formula  space group  method  remark  top zone-centre optical mode [cm^-1]  experiment
alpha-aluminum(III) oxide  R-3c  LDA  without LO-TO splitting  754  highest zone-centre phonon 751 cm⁻¹ (corundum, ceramic, Raman backscattering)